crystal  space group  system  functional  calculated electronic band gap [eV]  lab value
hexagonal MgZnSSe  P6₃mc  -  WC  1.83  -
ZrTe2  R-3m  at 1.5 GPa  HSE06+D3(BJ)  0.00  -
cubic CaSnF₆  Fm3̄m  under an applied pressure of 4 GPa  r²SCANh  8.07  -
K2PtF6  Fm-3m  -  TASK  3.54  -
monoclinic K₂LaYO₄  P2/m  -  WC  3.52  -
tetragonal Ba₂HfS₄  I4/mmm  -  DFT (r2SCAN)  1.18  -
Fe2TaGe  Fm-3m  -  PBEsol+SOC  0.00  -
tetragonal Ga₂S₂Te  I4₁md  +3% axial strain along [100] at fixed cross-section  HSE03  2.76  -
orthorhombic ordered Ga₀.₄Al₀.₆N  Imm2  under an applied pressure of 10 GPa  mBJ  4.46  Ga0.4Al0.6N (alloy, wurtzite, P63mc): band gap = 4.72 eV (film, 295 K, optical transmission)
cubic Zr₆PdSb  Pm3̄  constrained to the Ti₆PdSb lattice  hybrid DFT (HSE06)  0.00  -
CdZn2Te3  Cc  +0.75% biaxial strain in the (001) plane  hybrid DFT (HSE06)  1.86  -
wurtzite ZnTe  P63mc  +3% biaxial strain in the (11-20) plane  DFT (LDA)  0.57  ZnTe (P63mc): band gap = 2.3 eV (nanostructure, micro-photoluminescence of single nanowires at room temperature)